Calculated properties

Q: What does PBE give for LaRhGa₃ in I4mm, tetragonal?
A: The mean atomic volume is 20.3 A^3/atom.

Q: What does PBEsol give for chalcopyrite CdSnAs₂ in I4̄2d, tetragonal?
A: The bulk modulus is 55 GPa.

Q: What does WC give for Rb2PtC2 in P-3m1 (remark: without LO-TO splitting)?
A: The top zone-centre optical mode is 1796 1/cm.
When it is measured, the highest zone-centre phonon is 1833 cm⁻¹ (powder, Raman).

Q: What does r2SCAN give for HfTiC in R3m, rhombohedral?
A: The intrinsic resistivity at 300 K is 33.4 μΩ-cm.

Q: What does PBEsol give for rock-salt TiC?
A: The intrinsic resistivity at 300 K is 12.4 μΩ-cm.
Experimentally, it has a resistivity of 52 μΩ cm.

Task: estimate the PBEsol result for GaAl₂SbAs₂ in I4̄m2, tetragonal.
Answer: mh* (harmonic average over directions) 0.150 mₑ, isotropic shear modulus μ (Hill approximation) 35.53 GPa, Young's modulus (Voigt–Reuss–Hill average) 89.87 GPa, stiffness matrix element C11 118.2 GPa and stiffness matrix element C12 25.24 GPa

Q: What does PBEsol give for TiMoN₂ in P6̄m2, hexagonal (remark: without LO-TO splitting)?
A: The top zone-centre optical mode is 605 1/cm.

Task: estimate the WC result for Cu3Au-type HfRh₃ (ε_biax = -1.2% in the (001) plane).
Answer: mean density of states in a window of roughly ±0.2 eV centred on EF 0.840 states/eV per atom and average electron speed at the Fermi level 4.469 10⁵ m/s

Q: What does PBEsol give for NbCo₂Cu in P4/mmm, tetragonal?
A: The mean atomic volume is 12.2 A^3/atom.

Q: What does LDA give for 3C-SiC in F-43m (+1.5% uniaxial strain along [111])?
A: The elastic strain energy is 3.487 meV atom⁻¹ and the uniaxial tensile stress (negative in compression) is 8.074 GPa.

Q: What does PBEsol give for HfZrC₂ in I4₁/amd, tetragonal?
A: The a-axis lattice constant is 4.638 Å, the c-axis lattice parameter is 9.276 Å, the calculated density is 9.779 g cm⁻³ and the mean nearest-neighbour distance is 2.309 Å.

Q: What does PET-OMAD-S (machine-learned potential) give for TaNbP₂ in Pc, monoclinic?
A: The mean atomic volume is 15.5 A^3/atom.

Q: What does revTPSS give for AuAl₂ in Fm3̄m, cubic (constrained to the AuIn₂ lattice)?
A: The mean density of states in a window of roughly ±0.2 eV centred on EF is 0.367 states/eV per atom and the average electron speed at the Fermi level is 10.24 10⁵ m/s.

Q: What does MACE-MPA-0 (machine-learned potential) give for TaRuNiAl in P4mm, tetragonal (remark: doubtful: it relaxed to a cell whose proportions differ from the given one's by over 8%)?
A: The isotropic shear modulus μ (Hill approximation) is 76.37 GPa, the Young's modulus (Voigt–Reuss–Hill average) is 203.8 GPa, the stiffness matrix element C11 is 292.1 GPa, the stiffness matrix element C12 is 163.9 GPa, the stiffness matrix element C13 is 168.4 GPa and the stiffness matrix element C33 is 263.2 GPa.

Task: estimate the PBEsol result for Ga₂AlN₃ in P3̄m1, trigonal.
Answer: stiffness matrix element C33 565.1 GPa, stiffness matrix element C44 144.0 GPa, νH 0.217, vL (polycrystal) 8.584 km/s, polycrystalline transverse sound velocity 5.161 km/s and θD from elastic constants 815.6 K

Q: What does PBEsol give for 3R-CaSi₂ (at 1 GPa)?
A: The mean density of states in a window of roughly ±0.2 eV centred on EF is 0.252 states/eV per atom, the average electron speed at the Fermi level is 4.091 10⁵ m/s, the polarization-averaged intraband plasma energy is 2.453 eV, the ħω_p,c is 2.930 eV, the product of resistivity and electron mean free path, averaged over directions is 37.24 10⁻¹⁶ Ω m² and the basal-plane ρλ is 38.59 10⁻¹⁶ Ω m².